crystal, space group, case, experiment, method, remark, effective mass of electrons [mₑ]
ordered Cs₁.₅K₀.₅AgP, No. 6, -, -, TPSS, -, 0.44
alpha-cristobalite GeO₂, No. 92, -, -, GLLB-SC, -, 0.51
ZrPbO₃, No. 148, +1% [0001] uniaxial strain, -, r2SCAN, -, 0.97
ordered Ba₀.₅Sr₀.₅PbZnN₂, No. 38, -, -, revTPSS, -, 0.22
MoCs₃O₃H₃, No. 146, "uniaxial [11̄00] strain of +2%, laterally clamped", -, WC, -, 1.05
KAlSiO4, I-4, -, -, optB88-vdW, -, 0.50
K3NaAg2SbBi, Imm2, -, -, PBEsol, -, 0.24
ordered PbSn₂ZnSe₀.₅S₃.₅, No. 1, -, -, r2SCAN, -, 0.32
BiSr₂SbO₄BrCl, No. 6, under 4 GPa pressure, -, PBEsol, -, 0.73
Cd5HgS3Te3, Cm, -, -, r2SCAN, -, 0.10
wurtzite InP, No. 186, applied [0001]–[11̄00] shear of +0.75%, "InP (P63mc): electron mass 0.078 m_e (nanostructure, along c, magneto-photoluminescence up to 29 T)", optB86b-vdW, -, 0.05
GaB2N2P, P3m1, -, -, r2SCAN, -, 0.33
C4H6I2N2Zn, Cmcm, at 4 GPa, -, LDA, -, 1.46
S, P3221, "+4.5% biaxial strain in the (11-20) plane, other dimensions held", -, rev-vdW-DF2, doubtful: it relaxed to a cell whose proportions differ from the given one's by over 8%, 0.55
ordered In₀.₅Al₀.₅S₀.₂₅Te₀.₇₅, No. 156, -, -, rev-vdW-DF2, -, 0.12
C₁₂H₁₆Cl₄N₂O₆Pt, No. 2, under 4 GPa pressure, -, LDA, -, 1.12
rhombohedral Bi₂Te₃, -, "uniaxial [0001] strain of +2.4%, laterally clamped", "unstrained Bi2Te3 (tetradymite, R-3m): electron mass 0.58 m_e (density-of-states)", r2SCAN+D3(BJ), -, 0.13
GaSF, No. 156, under 1 GPa pressure, -, rVV10, -, 0.26
AlCa₂BaO₄F, No. 140, -, -, PBEsol, doubtful, 1.56
PbCaSeS, No. 99, -, -, PBEsol, -, 0.12
ZrHf₂GeO₈, No. 12, -, -, MS2, -, 0.62
SnTlCsF₆, No. 149, -, -, PBEsol+D3(BJ), doubtful: it relaxed to a cell whose proportions differ from the given one's by over 8%, 2.22
AgGaKFrCl₆, No. 216, -, -, PBEsol, -, 0.25
defect chalcopyrite CdAl2Se4, I-4, -0.8% biaxial strain in the (001) plane, -, PBEsol, -, 0.18